{"formula": "In2TlS4", "sg": "I-4, no. 82", "xc": "r²SCAN", "volume [Å³/atom]": 28.6}
{"formula": "Fe7Ti5Sb4", "sg": "P-43m, no. 215", "case": "double counting: fixed, bands: r2scan, kelvin: 600", "xc": "r²SCAN+DMFT at 600 K with a fixed double counting, paramagnetic, with an assumed rate for phonons", "resistivity at 600 K by DMFT [μΩ cm]": 236}
{"formula": "K3SbTe3", "sg": "P2_13, no. 198", "xc": "r²SCAN+rVV10", "density [g/cm³]": 3.78, "energy above competing phases [meV/atom]": -56, "cohesive energy [eV/atom]": 2.80}
{"formula": "In5NaTe8", "sg": "I-4m2, no. 119", "case": "temperature: 600, bands: hse06, carriers: holes, doping: 19", "xc": "AMSET without the carriers' screening of phonons (r²SCAN's bands fitted to HSE06's, with spin-orbit coupling)", "mobility of holes at 600 K by AMSET [cm²/(V s)]": 5, "mobility of holes at 600 K by AMSET along the second-best axis [cm²/(V s)]": 6, "share of polar phonons in the pure crystal's scattering of holes at 600 K [%]": 92, "rate at which polar phonons scatter holes in the pure crystal at 600 K [per ps]": 220.4, "mobility with 10¹⁹ holes per cm³ at 600 K by AMSET [cm²/(V s)]": 5, "conductivity with 10¹⁹ holes per cm³ at 600 K by AMSET [S/cm]": 8}
{"formula": "Mg4Se3S", "sg": "P-43m", "case": "temperature: 300", "xc": "Boltzmann equation in the hybrid HSE06", "mean lattice thermal conductivity at 300 K by the Boltzmann equation in HSE06 [W/(m K)]": 16.60, "lattice thermal conductivity in HSE06 at 300 K in the worst direction [W/(m K)]": 16.6, "ratio of the best direction's lattice thermal conductivity to the worst's at 300 K by the Boltzmann equation in HSE06": 1.00, "mean width of the phonons, as a share of their frequency, at 300 K by the Boltzmann equation in HSE06 [%]": 0.77, "share of the lattice thermal conductivity that is tunnelling between modes at 300 K by the Boltzmann equation in HSE06 [%]": 1.30}
{"formula": "ZrBr2", "sg": "P6_3/mmc, no. 194", "case": "temperature: 600, bands: hse06, carriers: electrons, doping: 19", "xc": "perturbation theory (r²SCAN)", "electronic permittivity, as AMSET was given it": 9.5}
{"formula": "Nd2AlO3", "sg": "Immm", "xc": "PBEsol", "density [g/cm³]": 7.36, "energy above competing phases [meV/atom]": 249, "states at Fermi level [per eV per atom]": 0.29}
{"formula": "Cu3ThLaBaSb4", "sg": "P1, no. 1", "xc": "strained cells' stresses (r²SCAN+rVV10)", "longitudinal modulus, as AMSET was given it [GPa]": 136}
{"formula": "BaLaFeO4", "sg": "I4mm", "xc": "r²SCAN+U", "largest atomic moment [μB]": 3.88, "magnetisation [T]": 0.00, "lead of parallel spins over the best other order [meV per magnetic atom]": -209}
{"formula": "2H-MoSe2", "xc": "r²SCAN", "electronic permittivity by r2SCAN": 12.89, "experimental value": "electronic permittivity 17.1 (2H, in the basal plane, infrared reflectivity)"}
{"formula": "chalcopyrite SnBeP2", "case": "carriers: electrons", "xc": "a model fitted to full electron-phonon transport (PBEsol, on bands fitted to HSE06's, with spin-orbit coupling)", "peak power factor with electrons [μW/(cm K²)]": 24}
{"formula": "Al2PbO4", "sg": "Ama2, no. 40", "xc": "r²SCAN", "density [g/cm³]": 5.47, "energy above competing phases [meV/atom]": 19, "cohesive energy [eV/atom]": 5.75, "experimental value": "Al2PbO4 (P21): density 5640 kg/m³"}
{"formula": "TiHf2B6", "sg": "P6/mmm, no. 191", "xc": "r²SCAN", "shear modulus [GPa]": 254, "Young's modulus [GPa]": 574}
{"formula": "ScW2N4", "sg": "P-3m1", "case": "no spin", "xc": "r²SCAN", "formation energy [eV/atom]": -0.75}
{"formula": "AlCu2Ca", "sg": "P6_3/mmc, no. 194", "case": "spin-orbit: if heavy", "xc": "r²SCAN", "resistivity at 300 K of a square wire 8 nm wide in r2SCAN, with any correction for spin-orbit coupling [μΩ cm]": 10.6}
{"formula": "Sn2TiO6", "sg": "P4_2/mnm, no. 136", "xc": "DD-r²SCANH with spin-orbit coupling", "excess of the least direct gap over the band gap by DD-r2SCANH [eV]": 0.00}
{"formula": "ZrPtGe", "sg": "P63mc", "case": "temperature: 300", "xc": "r²SCAN", "lattice thermal conductivity in its best direction at 300 K by the Boltzmann equation in r2SCAN [W/(m K)]": 7.76, "mean lattice thermal conductivity with one isotope of each element at 300 K by the Boltzmann equation in r2SCAN [W/(m K)]": 6.94, "share of the heat-carrying phonons' scattering that is by four-phonon collisions at 300 K by the Boltzmann equation in r2SCAN [%]": 4.0, "free path beyond which half of the heat is carried at 300 K by the Boltzmann equation in r2SCAN [nm]": 53.3, "lattice thermal conductivity along a at 300 K by the Boltzmann equation in r2SCAN [W/(m K)]": 7.76, "lattice thermal conductivity along b at 300 K by the Boltzmann equation in r2SCAN [W/(m K)]": 7.76}
{"formula": "Fe4Ni3", "sg": "P-1", "case": "(013) surface", "xc": "r²SCAN", "surface energy [J/m2]": 2.30}
{"formula": "SnKSb", "sg": "P6_3mc, no. 186", "xc": "HSE06", "theoretical band gap [eV]": 0.78, "experimental value": "optical gap 0.54 eV (from a Tauc plot for an indirect gap, at an unstated temperature, by diffuse reflectance)"}
{"formula": "AuCl", "sg": "P4_2/ncm, no. 138", "xc": "r²SCAN", "density [g/cm³]": 7.37, "energy above competing phases [meV/atom]": 9, "cohesive energy [eV/atom]": 2.67, "experimental value": "AuCl (I41/amd): density 7.8 g/cm³ (293 K, pycnometry), cohesive energy 526 kJ/mol (heats of formation)"}
{"formula": "HgBaKSbO6", "sg": "F-43m, no. 216", "xc": "r²SCAN+rVV10", "plasma frequency along a [eV]": 2.57, "plasma frequency along b [eV]": 2.57, "plasma frequency along c [eV]": 2.57, "highest plasma frequency of any direction [eV]": 2.57}
{"formula": "chalcopyrite AlCuS2", "sg": "I-42d, no. 122", "case": "carriers: electrons", "xc": "full matrix elements in PBEsol, on HSE06's bands", "electron mobility from full matrix elements [cm²/(V s)]": 350}
{"formula": "YB4", "sg": "P4/mbm, no. 127", "case": "(221) surface", "xc": "r²SCAN", "work function [eV]": 3.99, "experimental value": "YB4 (phase not stated): work function 3.45 eV (1890 K, effective work function, approximate, thermionic emission)"}
{"formula": "SOF2", "sg": "Pmn2_1, no. 31", "xc": "HSE06+D3", "formation energy [eV/atom]": -1.59}